First-principles data

| formula | space group | system | method | remark | result | experimental value |
|---|---|---|---|---|---|---|
| chalcopyrite CuGaTe2 | I-42d | -3% uniaxial strain along [110] | MGGAC | - | calculated energy gap 1.3 eV | unstrained CuGaTe2 (I-42d): band gap 1.2 eV |
| MnScAlS2Se2 | P1 | - | DFT (PBEsol) | - | Hill-averaged shear modulus G_H 9.82 GPa; aggregate Young's modulus Y (VRH) 26.51 GPa; maximum phonon frequency at Γ (simulation cell) 410.9 1/cm; highest spin magnetic moment among all atomic sites 4.075 μB; ν (Hill average) 0.350; longitudinal sound speed in the polycrystalline material 3.543 km/s | - |
| AsHgI₃Zn₂ | #6 | - | r2SCAN+SOC | - | cell volume per atom 35 Å^3/atom | - |
| As₃Ga₇N₂P₂ | #160 | +1.5% biaxial strain in the (0001) plane | HSE06 hybrid DFT | - | cell volume per atom 19 Å^3/atom | - |
| molybdenum zirconium selenide (Mo₃ZrSe₈) | #164 | on the lattice of Hf3ZrSe8 | DFT-LDA | - | net magnetic moment μ 0.0 μB per atom | - |
| Pb2ZnI6 | P-31m | - | r2SCAN+D3(BJ) | - | ΔE_f -0.9 eV atom⁻¹ | - |
| ordered Zn₀.₇₅Cd₀.₂₅Sn₂ | #221 | - | MACE-MPA-0 (machine-learned potential) | without LO-TO splitting | highest Γ-point phonon frequency 126 1/cm | - |
| Mg4HgZnTe6 | P3m1 | on the lattice of Cd4HgZnTe6 | GLLB-SC | - | calculated energy gap 1.3 eV | - |
| tantalum vanadium carbide (TaVC₂) | #59 | - | rSCAN | - | DOS within ~0.2 eV of E_F 0.448 states/eV per atom | - |
| Fe-Pt-Pd-Ni compound FePtPdNi₅ | #123 | - | DFT (PBEsol) | - | frequency of the lowest Γ-point optical mode (negative values denote imaginary frequencies) 117.3 1/cm | - |
| copper indium nitride (Cu₆In₂N) | #225 | - | HSE06 hybrid DFT | doubtful | DOS within ~0.2 eV of E_F 0.275 states/eV per atom | - |
| HfNa₂O₆S | #148 | - | HISS+SOC | - | calculated energy gap 6.3 eV | - |
| sodium strontium oxide (Na₂SrO₂) | #164 | - | r2SCAN meta-GGA | - | cell volume per atom 15 Å^3/atom | - |
| yttrium indium selenide (YInSe₃) | #156 | - | PBE0 | - | calculated minimum direct energy gap 2.148 eV | - |
| Ba2Sr2ZnAu | P-4m2 | - | r2SCAN+D4+SOC | - | ΔE_f -0.2 eV atom⁻¹ | - |
| ordered Ga₀.₅Al₀.₅N | #31 | -4.5% biaxial strain in the (001) plane, other dimensions held | HSE06 hybrid DFT | - | calculated energy gap 4.8 eV | - |
| TaS | P-6m2 | - | HSE12 | - | calculated energy gap 0.0 eV | - |
| Cu2SiSe3 | Cc | - | DFT (PBEsol) | - | cell volume per atom 20 Å^3/atom | - |
| potassium scandium sulfide (KScS₂) | #164 | - | r2SCAN meta-GGA | - | cell volume per atom 23 Å^3/atom | KScS2 (R-3m): volume 22.76 Å³/atom (292 K, diffraction) |
| Sc-Ir-Ga compound Sc₃Ir₂Ga | #123 | - | HISS | - | cell volume per atom 17 Å^3/atom | - |
| Sr-Ru-Ga compound SrRuGa | #129 | - | r2SCAN meta-GGA | - | DOS within ~0.2 eV of E_F 0.600 states/eV per atom; polarization-averaged intraband plasma energy 3.177 eV; in-plane Drude plasma frequency 3.505 eV; intraband plasma frequency ω_p (E ∥ c) 2.391 eV; directionally averaged resistivity–mean free path product 20.55 10⁻¹⁶ Ω m²; ρλ figure of merit for basal-plane transport 16.82 10⁻¹⁶ Ω m² | - |
| Br₄Cs₂I₂MnSr | #139 | - | HSE06 hybrid DFT | - | highest spin magnetic moment among all atomic sites 4.664 μB | - |
| davemaoite (CaO₃Si) | #221 | +3% biaxial strain in the (110) plane | CHGNet 0.3.0+D3(BJ) (machine-learned potential) | - | frequency of the lowest Γ-point optical mode (negative values denote imaginary frequencies) 133.9 1/cm | - |
| BaCuSn3 | I4mm | - | SOGGA11 | - | cell volume per atom 28 Å^3/atom | - |